Simulation summary

At the PBEsol level, Rb2CaF4 (rubidium calcium fluoride) in I4/mmm, no. 139 (remark: without LO-TO splitting) shows a highest zone-center phonon frequency of 422 cm⁻¹.
At the PBEsol level, CaRhAl4Si2 (calcium rhodium aluminum silicide) in P4/mmm, no. 123 shows a resistivity at 300 K of 26.1 μΩ cm.
According to r²SCAN, SrCaBr4 in Cmmm has a static dielectric constant of 6.8.
According to EAM (force field), the Co-Cu-Ni compound Co2Cu5Ni in P2/m, no. 10 has a shear modulus (Hill average) of 61.05 GPa, a Young's modulus (Hill average) of 158.4 GPa, a highest zone-centre vibration of the computed cell of 296.9 cm⁻¹, an energy of mixing from CoNi3 and CoCu3 in the R-3m structure of 10.31 meV/atom, a Poisson's ratio (Hill average) of 0.298 and a longitudinal speed of sound in a polycrystal of 4.880 km/s.
At the PBEsol level, BiTeSe in C2/m, no. 12 shows a volume of 29.7 Å³ per atom.
According to r²SCAN, Na2BiH in I4mm has a volume of 27.1 Å³ per atom.
According to HISS, NaCl-type GaN has a calculated smallest direct gap of 5.524 eV. Experimentally, GaN (wurtzite, P63mc) has a band gap of 3.4 eV (optical).
At the r²SCAN+rVV10 level, Ti3VO6 (titanium vanadium oxide) in R3, no. 146 shows a formation energy of -3.14 eV per atom.
According to PBEsol, the Pd-Au-In compound PdAu2In in Fm-3m, no. 225 has a lowest optical phonon at the zone centre (negative if imaginary) of 93.59 cm⁻¹.
According to PET-OMAD-S (machine-learned potential), Pd2CuSn4 in R-3m (remark: without LO-TO splitting) has a highest zone-center phonon frequency of 224 cm⁻¹.
At the rev-vdW-DF2 level, V3PtS3Se5 in P3m1, no. 156 (remark: doubtful: it includes the strain energy of another functional's geometry) shows a formation energy of -0.67 eV per atom.
According to r²SCAN, NiPt in R-3m (+2.25% biaxial strain in the (10-10) plane, other dimensions held) has a density of states within about 0.2 eV of the Fermi level of 0.579 states/eV per atom, a mean Fermi velocity of 5.619 10⁵ m/s, a spin polarisation near the Fermi level of -35.78 %, a largest spin moment on one atom of 1.032 μB, an energy relative to the unstrained cell of 19.98 meV/atom and a mean in-plane stress, positive in tension of 9.977 GPa. In the lab, unstrained Ni0.5Pt0.5 (alloy, Fm-3m) shows an ordered moment of 0.28 μB (for Ni, magnetic diffuse neutron scattering).
At the SevenNet-l3i5 (machine-learned potential) level, the Ta-W-V compound Ta3W2V in P4/mmm, no. 123 shows a formation energy of -0.15 eV per atom.
At the WC level, CsIn4Cl5 (cesium indium chloride) in I4/m, no. 87 shows a mean electron effective mass of 0.61 electron masses.
At the PET-OMAD-S (machine-learned potential) level, the Ca-Zn-In compound CaZn2In in P4/mmm, no. 123 shows a shear modulus (Hill average) of 24.11 GPa, a Young's modulus (Hill average) of 61.51 GPa, an elastic constant C11 of 72.02 GPa, an elastic constant C12 of 25.65 GPa, an elastic constant C13 of 38.26 GPa and an elastic constant C33 of 63.24 GPa.
According to PET-OMat-S (machine-learned potential), CsYTe2 in P-3m1 has a shear modulus (Hill average) of 14.83 GPa, a Young's modulus (Hill average) of 37.34 GPa, an elastic constant C11 of 44.03 GPa, an elastic constant C12 of 14.55 GPa, an elastic constant C13 of 15.51 GPa and an elastic constant C33 of 54.80 GPa.